rocksalt SrO, under 3 GPa by PET-OMAD-S (machine-learned potential) => VRH shear modulus G 59.30 GPa, Hill-averaged Young's modulus 148.2 GPa, elastic stiffness coefficient c11 200.9 GPa, elastic stiffness coefficient c12 47.72 GPa, elastic stiffness coefficient c44 49.93 GPa, Hill-averaged Poisson ratio 0.250 [lab value: SrO (Fm-3m) at ambient pressure: shear modulus = 58.1 GPa (298 K), Young's modulus = 146.9 GPa (240 K, Hill average of single-crystal elastic constants), C11 = 173 GPa; SrO (NaCl type, Fm-3m) at ambient pressure: C12 = 45 GPa (single crystal, 298 K, adiabatic); SrO (rock salt, Fm-3m) at ambient pressure: C44 = 59 GPa (single crystal), Poisson's ratio = 0.212 (single crystal, 300 K, Hill average from single-crystal constants, ultrasonic pulse)]
ZnLa (space group Pm-3m), keeping the MgLa lattice by MACE-MPA-0 (machine-learned potential) => VRH shear modulus G 17.83 GPa, Hill-averaged Young's modulus 44.71 GPa, elastic stiffness coefficient c11 51.59 GPa, elastic stiffness coefficient c12 19.69 GPa, elastic stiffness coefficient c44 19.20 GPa, Hill-averaged Poisson ratio 0.254
CsAu (space group Pm-3m) by PET-OMAD-S (machine-learned potential) => VRH shear modulus G 8.30 GPa, Hill-averaged Young's modulus 21.08 GPa, elastic stiffness coefficient c11 23.45 GPa, elastic stiffness coefficient c12 11.18 GPa, elastic stiffness coefficient c44 10.16 GPa, Hill-averaged Poisson ratio 0.270
BaMg2Sb2 (space group P-3m1), on the lattice of BaMg2Bi2 by DFT-LDA => VRH shear modulus G 25.07 GPa, Hill-averaged Young's modulus 60.19 GPa, elastic stiffness coefficient c11 67.47 GPa, elastic stiffness coefficient c12 16.80 GPa, elastic stiffness coefficient c13 17.52 GPa
K2MgZnF6 (space group Fm-3m) by PET-OMAD-S (machine-learned potential) => VRH shear modulus G 39.78 GPa, Hill-averaged Young's modulus 101.3 GPa, highest phonon frequency at q = 0 for the cell used in the calculation 511.5 cm⁻¹, mixing energy relative to KZnF3 and KMgF3 in the Pm-3m structure 2.437 meV atom⁻¹, Hill-averaged Poisson ratio 0.273, polycrystalline longitudinal sound velocity 5.953 km/s
Al2PAs (space group P3m1) by GGA-PBEsol => VRH shear modulus G 40.91 GPa, Hill-averaged Young's modulus 104.7 GPa, elastic stiffness coefficient c11 139.8 GPa, elastic stiffness coefficient c12 55.61 GPa, elastic stiffness coefficient c13 40.77 GPa
Mg6BiSb3 (space group Cm) by GGA-PBEsol => VRH shear modulus G 18.59 GPa, Hill-averaged Young's modulus 48.91 GPa, highest phonon frequency at q = 0 for the cell used in the calculation 286.5 cm⁻¹, mixing energy relative to Mg3Sb2 and Mg3Bi2 in the P-3m1 structure 1.604 meV atom⁻¹, Hill-averaged Poisson ratio 0.315, polycrystalline longitudinal sound velocity 3.888 km/s
2H-CuYO2 by PET-OMAD-S (machine-learned potential) => VRH shear modulus G 54.94 GPa, Hill-averaged Young's modulus 143.6 GPa, elastic stiffness coefficient c11 195.5 GPa, elastic stiffness coefficient c12 57.75 GPa, elastic stiffness coefficient c13 89.21 GPa, elastic stiffness coefficient c33 284.6 GPa
Na5LiS3 (space group Imm2) by GGA-PBEsol => VRH shear modulus G 14.75 GPa, Hill-averaged Young's modulus 38.11 GPa, highest phonon frequency at q = 0 for the cell used in the calculation 294.4 cm⁻¹, mixing energy relative to Li2S and Na2S in the Fm-3m structure 28.70 meV atom⁻¹, Hill-averaged Poisson ratio 0.292, polycrystalline longitudinal sound velocity 5.208 km/s
In2GaN3 (space group I-4m2) by PET-OMAD-S (machine-learned potential) => VRH shear modulus G 61.64 GPa, Hill-averaged Young's modulus 161.9 GPa, elastic stiffness coefficient c11 245.9 GPa, elastic stiffness coefficient c12 64.05 GPa, elastic stiffness coefficient c13 121.3 GPa, elastic stiffness coefficient c33 193.9 GPa
cristobalite-like BPO4, +0.5% (001) biaxial strain by GGA-PBEsol => VRH shear modulus G 59.25 GPa, Hill-averaged Young's modulus 131.2 GPa, elastic stiffness coefficient c11 144.6 GPa, elastic stiffness coefficient c12 -38.98 GPa, elastic stiffness coefficient c13 42.12 GPa
MoRhAl2 (space group P4/mmm) by MACE-MPA-0 (machine-learned potential) => VRH shear modulus G 76.86 GPa, Hill-averaged Young's modulus 197.9 GPa, elastic stiffness coefficient c11 277.0 GPa, elastic stiffness coefficient c12 87.15 GPa, elastic stiffness coefficient c13 124.1 GPa, elastic stiffness coefficient c33 184.2 GPa
alpha-Ti (space group P63/mmc) by PET-OMAD-S (machine-learned potential) => VRH shear modulus G 47.74 GPa, Hill-averaged Young's modulus 124.9 GPa, elastic stiffness coefficient c11 174.6 GPa, elastic stiffness coefficient c12 79.09 GPa, elastic stiffness coefficient c13 68.94 GPa, elastic stiffness coefficient c33 195.9 GPa [lab value: shear modulus = 44 GPa (hexagonal), Young's modulus = 110 GPa (annealed), C11 = 162.4 GPa (single crystal), C12 = 92 GPa (hcp alpha, single crystal, ultrasonic), C13 = 68 GPa (hcp, single crystal, 73 K), C33 = 181 GPa (hcp alpha, single crystal, ultrasonic)]
Ga2AsN (space group P-4m2) by PET-OMAD-S (machine-learned potential) => VRH shear modulus G 61.75 GPa, Hill-averaged Young's modulus 154.6 GPa, highest phonon frequency at q = 0 for the cell used in the calculation 470.5 cm⁻¹, mixing energy relative to GaAs and GaN in the F-43m structure 294.1 meV atom⁻¹, Hill-averaged Poisson ratio 0.252, polycrystalline longitudinal sound velocity 5.679 km/s
In4As3Sb (space group I-42m) by GGA-PBEsol => VRH shear modulus G 24.62 GPa, Hill-averaged Young's modulus 63.79 GPa, elastic stiffness coefficient c11 73.55 GPa, elastic stiffness coefficient c12 41.09 GPa, elastic stiffness coefficient c13 41.18 GPa, elastic stiffness coefficient c33 73.19 GPa
D022 NbNi3 by PET-OMAD-S (machine-learned potential) => VRH shear modulus G 98.61 GPa, Hill-averaged Young's modulus 256.0 GPa, elastic stiffness coefficient c11 305.6 GPa, elastic stiffness coefficient c12 176.5 GPa, elastic stiffness coefficient c13 155.6 GPa, elastic stiffness coefficient c33 315.8 GPa
fluorite-type ScH2 (space group Fm-3m) by GGA-PBEsol (remark: doubtful) => VRH shear modulus G 69.69 GPa, Hill-averaged Young's modulus 170.6 GPa, elastic stiffness coefficient c11 175.0 GPa, elastic stiffness coefficient c12 66.97 GPa, Hill-averaged Poisson ratio 0.224, polycrystalline longitudinal sound velocity 8.147 km/s
antifluorite Na2O by GGA-PBEsol => VRH shear modulus G 31.84 GPa, Hill-averaged Young's modulus 78.42 GPa, elastic stiffness coefficient c11 107.4 GPa, elastic stiffness coefficient c12 19.30 GPa, elastic stiffness coefficient c44 25.57 GPa
rock-salt BaSe (space group Fm-3m) by GGA-PBEsol => VRH shear modulus G 23.15 GPa, Hill-averaged Young's modulus 58.29 GPa, elastic stiffness coefficient c11 94.54 GPa, elastic stiffness coefficient c12 13.17 GPa, elastic stiffness coefficient c44 15.57 GPa
InBNP (space group P3m1) by GGA-PBEsol => VRH shear modulus G 76.49 GPa, Hill-averaged Young's modulus 193.2 GPa, elastic stiffness coefficient c11 250.5 GPa, elastic stiffness coefficient c12 71.45 GPa, elastic stiffness coefficient c13 55.71 GPa, elastic stiffness coefficient c33 371.0 GPa
cristobalite-type BAsO4, under 3 GPa by GGA-PBEsol => VRH shear modulus G 41.64 GPa, Hill-averaged Young's modulus 102.2 GPa, elastic stiffness coefficient c11 122.0 GPa, elastic stiffness coefficient c12 -3.38 GPa, elastic stiffness coefficient c13 58.26 GPa
ZrPtGe (space group F-43m) by PET-OMAD-S (machine-learned potential) => VRH shear modulus G 58.71 GPa, Hill-averaged Young's modulus 155.7 GPa, elastic stiffness coefficient c11 207.0 GPa, elastic stiffness coefficient c12 119.8 GPa, elastic stiffness coefficient c44 71.71 GPa, Hill-averaged Poisson ratio 0.326
NaInO2 (space group R-3m) by GGA-PBEsol => VRH shear modulus G 58.72 GPa, Hill-averaged Young's modulus 147.3 GPa, elastic stiffness coefficient c11 223.0 GPa, elastic stiffness coefficient c12 76.15 GPa, elastic stiffness coefficient c13 45.11 GPa
Ag2CuAl (space group P3m1) by PET-OMat-S (machine-learned potential) => VRH shear modulus G 24.14 GPa, Hill-averaged Young's modulus 66.95 GPa, elastic stiffness coefficient c11 127.9 GPa, elastic stiffness coefficient c12 90.04 GPa, elastic stiffness coefficient c13 71.95 GPa, elastic stiffness coefficient c33 166.6 GPa
TaNbP2 (space group P-6m2) by MACE-MPA-0 (machine-learned potential) => VRH shear modulus G 109.7 GPa, Hill-averaged Young's modulus 275.2 GPa, elastic stiffness coefficient c11 282.4 GPa, elastic stiffness coefficient c12 115.8 GPa, elastic stiffness coefficient c13 127.2 GPa, elastic stiffness coefficient c33 397.5 GPa
wurtzite CdTe (space group P63mc) by GGA-PBEsol => VRH shear modulus G 13.59 GPa, Hill-averaged Young's modulus 36.77 GPa, energy relative to zinc blende 4.01 meV atom⁻¹, Hill-averaged Poisson ratio 0.353, polycrystalline longitudinal sound velocity 3.210 km/s [lab value: CdTe (F-43m): shear modulus = 14.2 GPa, Poisson's ratio = 0.4; CdTe (zincblende, F-43m): Young's modulus = 37 GPa, longitudinal speed of sound = 3.4 km/s (300 K)]
GaAlAs2 (space group P-4m2), keeping the GaAlP2 lattice by GGA-PBEsol => VRH shear modulus G 41.32 GPa, Hill-averaged Young's modulus 110.8 GPa, elastic stiffness coefficient c11 181.3 GPa, elastic stiffness coefficient c12 67.75 GPa, elastic stiffness coefficient c13 97.67 GPa
AlBNP (space group R3m), shear strain of +1.5% between the [1-100] and [0001] directions by PBE+D3(BJ) => VRH shear modulus G 120.3 GPa, Hill-averaged Young's modulus 292.8 GPa, elastic strain energy 0.669 meV atom⁻¹, shearing stress 1.250 GPa, Hill-averaged Poisson ratio 0.217
hexagonal diamond Si (space group P63/mmc), +1.5% uniaxial strain along [11-20] by GGA-PBEsol => VRH shear modulus G 60.20 GPa, Hill-averaged Young's modulus 147.8 GPa, elastic strain energy 2.275 meV atom⁻¹, stress along the uniaxial loading direction (positive for tension) 2.423 GPa, Hill-averaged Poisson ratio 0.228, polycrystalline longitudinal sound velocity 8.598 km/s [lab value: unstrained Si (Fd-3m): shear modulus = 67 GPa (polycrystal, 298 K), Young's modulus = 162 GPa, longitudinal speed of sound = 9.04 km/s; unstrained Si (phase not stated): Poisson's ratio = 0.22 (single crystal, listed for {111} silicon)]
AlB3N4 (space group P-43m) by PET-OMAD-S (machine-learned potential) => VRH shear modulus G 228.2 GPa, Hill-averaged Young's modulus 547.3 GPa, highest phonon frequency at q = 0 for the cell used in the calculation 1035 cm⁻¹, mixing energy relative to BN and AlN in the F-43m structure 299.6 meV atom⁻¹, Hill-averaged Poisson ratio 0.200, HV (empirical estimate) 34.45 GPa
GaAs, under 8 GPa by GGA-PBEsol => VRH shear modulus G 45.72 GPa, Hill-averaged Young's modulus 119.7 GPa, elastic stiffness coefficient c11 144.6 GPa, elastic stiffness coefficient c12 84.45 GPa, elastic stiffness coefficient c44 60.57 GPa [lab value: GaAs (F-43m) at ambient pressure: shear modulus = 46.6 GPa, Young's modulus = 117 GPa, C11 = 118.8 GPa (single crystal, 298 K, adiabatic), C12 = 56.6 GPa (298 K); GaAs (zinc blende, F-43m) at ambient pressure: C44 = 59.4 GPa (300 K)]
CsYTe2 (space group R-3m) by PET-OMAD-S (machine-learned potential) => VRH shear modulus G 16.70 GPa, Hill-averaged Young's modulus 41.84 GPa, elastic stiffness coefficient c11 48.57 GPa, elastic stiffness coefficient c12 12.96 GPa, elastic stiffness coefficient c13 19.76 GPa, elastic stiffness coefficient c33 53.70 GPa